Crystal  Space group  System  Method  Mean atomic volume [Å3/atom]  expt.
S1 Sc2 Te1  P63/mmc, no. 194  -1.2% isotropic strain within the (0001) plane  DFT-LDA  19.3  -
copper zinc chloride (Cu2ZnCl4)  I-42m, no. 121  -  PBEsol+D3  19.9  -
strontium zinc gallium silicide (SrZn2GaSi)  I4mm, no. 107  -  GGA-PBEsol  18.9  -
YAl2  P6/mmm  -  DFT-LDA  19.9  -
GaAl3AsSb3  Amm2  at 1 GPa  PBE0  27.2  -
BaCuSn3  I4mm  -  r²SCAN  26.9  -
barium lanthanum niobium oxide (Ba2LaNbO6)  R-3, no. 148  -  GAM  16.7  Ba2LaNbO6 (C2/m): volume 15.61 Å³/atom (300 K, diffraction)
S2 Se3 Zn5  R3m, no. 160  -  r²SCAN  21.4  -